| compound | symmetry | case | functional | remark | average volume per atom [Å3/atom] | measured |
|---|---|---|---|---|---|---|
| LaAuSe2 | #12 | - | MACE-MPA-0 (machine-learned potential) | - | 32 | - |
| Y3ScO6 | #148 | - | r2SCAN+D3(BJ) | - | 14 | - |
| MgZn5 | P-6m2 | - | r2SCAN meta-GGA | - | 15 | - |
| Co3Si | #221 | +1.5% biaxial strain parallel to (111) | SevenNet-l3i5 (machine-learned potential) | - | 11 | - |
| Cd2HgZnSe2S2 | Pmm2 | - | MACE-MPA-0 (machine-learned potential) | - | 27 | - |
| Ti2InZn | P4/mmm | - | GGA-PBEsol | - | 17 | - |
| Ca3GaO | #221 | - | GGA-PBEsol | - | 21 | - |
| YSc3S4 | Pm-3m | - | r2SCAN meta-GGA | - | 19 | - |
| Cs2SbO3F | #107 | - | PBEsol+D3 | - | 18 | - |
| YB | #63 | - | MACE-MPA-0 (machine-learned potential) | - | 19 | - |
| Mn2N | #194 | - | HSE12s | - | 9 | - |
| Sc2Co3Ga | R-3m | -1% uniaxial strain along [1-100] | HSE06 hybrid DFT | - | 14 | - |
| Zn3Ga2Se6 | #146 | - | PET-OMAD-S (machine-learned potential) | - | 23 | - |
| La4NiIn3 | Pmm2 | - | HSE12s | - | 31 | - |
| Cs2PdF6 | #164 | at a pressure of 5 GPa | PET-MAD-S 1.6 (machine-learned potential) | - | 16 | Cs2PdF6 (Fm-3m) at ambient pressure: volume = 20.25 Å³/atom (diffraction) |
| L12 Mn3Ge | #221 | -2% biaxial strain parallel to (001) | LAK | doubtful | 16 | - |